Calculated properties

| Formula | Symmetry | System | Method | Remark | E_f [eV atom⁻¹] | experimental value |
|---|---|---|---|---|---|---|
| AgCuS6 | C2/m | - | rev-vdW-DF2 | - | -0.1 | - |
| AgSn2Se3 | C2/m | C2/m order | SCAN+rVV10 | doubtful: it includes the strain energy of another functional's geometry | -0.3 | - |
| titanium iridium oxide TiIrO₄ | No. 47 | - | DFT-HSE06 | doubtful: it includes the strain energy of another functional's geometry | -1.9 | - |
| NaZnF₃ (sodium zinc fluoride) | No. 161 | - | DFT (LDA) | - | -2.9 | NaZnF3 (Pnma): formation enthalpy -1344 kJ/mol (powder, 298 K, solution calorimetry in nitric acid) |
| PtCo₄In intermetallic | No. 187 | - | OFR2 | doubtful: it includes the strain energy of another functional's geometry | 0.2 | - |
| Hf3Ga5 | Pmmm | - | DFT-r2SCAN | - | -0.5 | - |
| Ag₂Ba₂S₂Se | No. 12 | - | r2SCAN+D3(BJ) | doubtful: it includes the strain energy of another functional's geometry | -1.4 | - |
| tin antimonide SnSb₃ | No. 139 | - | revTPSS | - | 0.0 | - |
| strontium zinc hydride Sr₂ZnH₆ | No. 139 | - | PET-MAD-S 1.6 (machine-learned potential) | - | -0.4 | - |
| Mg3ZnTi2Si2O12 | P1 | - | AM05 | doubtful: it includes the strain energy of another functional's geometry | -2.7 | - |
| HgCd₂C₃N₆ | No. 12 | - | WC | doubtful: it includes the strain energy of another functional's geometry | 0.2 | - |
| Ca₉Te₂SeC₉ | No. 189 | - | SevenNet-l3i5 (machine-learned potential) | - | -0.6 | - |